[r²SCAN+rVV10] PdSeS [P3̄m1, trigonal]: volume per atom = 18.7 Å³/atom
[r2SCAN] ordered Rb₀.₅Na₀.₅MgF₃ [Pmm2, orthorhombic]: volume per atom = 12.6 Å³/atom
[HSE06] GaIn₂AsTe₃ [Pmm2, orthorhombic]: volume per atom = 32.6 Å³/atom
[r2SCAN] ZrH2 [R-3m]: volume per atom = 9.2 Å³/atom; vs experiment: ZrH2 (I4/mmm): volume 9.25 Å³/atom (diffraction)
[r2SCAN] Be₄ThLaB₄ [P4/mmm, tetragonal]: volume per atom = 11.9 Å³/atom
[r2SCAN] LaSbO₂Cl₂ [Pm, monoclinic]: volume per atom = 19.1 Å³/atom
[r²SCAN+rVV10] Tl3SbS3 [R3m]: volume per atom = 27.9 Å³/atom
[r²SCAN+rVV10] Ru₃Hf₂LuSi₃ [Amm2, orthorhombic]: volume per atom = 15.7 Å³/atom
[r2SCAN] CsHgNbTe4 [I-4]: volume per atom = 40.0 Å³/atom
[r²SCAN+rVV10] BiLuLaO₂ [C2/m, monoclinic]: volume per atom = 20.9 Å³/atom
[PBEsol] TiMoNi6 [P-6m2]: volume per atom = 11.4 Å³/atom
[r²SCAN+rVV10] Bi2CrS4Cl [C2/m]: volume per atom = 21.9 Å³/atom